In₅Au₃Sb(010) surface in Imm2, no. 44, 13.9 Å thin film by BEEF-vdW => surface energy σ 0.43 J/m^2
In₆Ir₄Sr(001) surface in I4̄2m, no. 121, 15.0 Å thin film by r²SCAN => mean distance to the closest neighbouring atom 2.705 Å, film thickness (nucleus to nucleus) 14.01 Å, closest atom–atom distance 2.587 Å
Y₂SSe₂ in Cmcm, no. 63, neutral yttrium vacancy (6-fold site), simulation box of 30 atoms by HSE => calculated E_LUMO − E_HOMO 0.000 eV
In₂Co in I4/mcm, no. 140 by TASK => mean density of states in a window of roughly ±0.2 eV centred on E_F 0.665 states/eV per atom
V3C in Cmcm, (110) surface, 8.4 Å film by HSE => work function Φ 3.72 eV
AcTlSe2 in R-3m, (11-20) surface, 6.8 Å film by sX-LDA (remark: doubtful: it includes the strain energy of another functional's geometry) => surface energy σ 0.75 J/m^2
IrFe₃ in R3̄m, no. 166, neutral iridium vacancy, 32-atom supercell, Fe-rich conditions by r²SCAN+rVV10 => ΔE_f 2.07 eV
Cs₄HF₃ in Pm3̄m, no. 221, substitutional oxygen impurity at the fluorine site, 1 out of 12 by r²SCAN => lattice parameter a 6.076 Å, mean dopant–neighbour distance over the 6 closest atoms 3.071 Å, atomic volume change ΔΩ/Ω_0 0.511 %
HfNi2Si2 in P4/nmm, (100) surface, 3.7 Å film by LDA => work function Φ 4.69 eV
SrSc2Te4 in P21/m, neutral Sr vacancy, 28-atom cell, from the pure elements by GGA-PBEsol => ΔE_f 4.36 eV
Pt₃Zr₅ in P4̄m2, no. 115 by HSE => calculated E_g 0.00 eV; vs expt.: Pt3Zr5 (P63/mcm): band gap 0 eV (a metal, no gap)
Fe2RhPd in P4/mmm, Li substituting for Pd, 1 in 8 by GGA-PBEsol => substitution energy E_sub 0.56 eV
CdS (cadmium sulphide) in P4₂/mnm, no. 136, (100) facet, 10.6 Å thin film by HSE => electron affinity χ 4.05 eV; vs expt.: CdS (P63mc): electron affinity 4.5 eV
InPd₂Ti₂(100) surface in P4/mbm, no. 127, 11.0 Å thin film by PET-MAD-S 1.6 (machine-learned potential) => surface energy σ 1.79 J/m^2
HfFe₂PbO₆ in Pmn2₁, no. 31 by MS-B86bl (remark: not the ground state; doubtful: it includes the strain energy of another functional's geometry) => heat of formation -1.68 eV per atom
SnAu₃Mg₂Sr₃(010) surface in Amm2, no. 38, 6.7 Å thin film by WC => work function Φ 2.00 eV